Formula & Space group & Method & Volume [Å³ per atom] & experiment \\
\hline
Ga2Al2SbAs3 & Fmm2 & PET-MAD-S 1.6 (machine-learned potential) & 24 & - \\
Be2MnCo & Fm-3m & PBEsol & 9 & - \\
Ti2SiGe & C2/m & PBE & 15 & - \\
CaMg2Ni3H9 & P-3m1 & PBEsol & 8 & - \\
CsAg3Cl4 & Pm-3m & MACE-MPA-0 (machine-learned potential) & 28 & - \\
gallium monosulfide (GaS) & R-3m & PBE+D3(BJ) & 21 & GaS (P63/mmc): volume = 21.57 Å³/atom (diffraction) \\
ZrCS & C2/m & PET-OMat-S (machine-learned potential) & 15 & - \\
tin(IV) sulfide (SnS2) & I-42d & PBEsol & 28 & - \\
InAl2As3 & I-4m2 & PBEsol & 24 & - \\
HfSi2N4 & I-42d & PET-MAD-S 1.6 (machine-learned potential) & 10 & - \\
In4Al3GaS4Se4 & Pm & PBE+D3(BJ) & 25 & - \\
CdZnSe2 & P3m1 & LDA & 25 & - \\
PtAu & P4/mmm & SCAN & 16 & - \\
HoScSb2 & R-3m & MACE-MPA-0 (machine-learned potential) & 27 & - \\
Hf2GeSi3 & C2 & PBEsol & 16 & - \\
Zn2PBr & P3m1 & PET-OMat-S+D3(BJ) (machine-learned potential) & 23 & - \\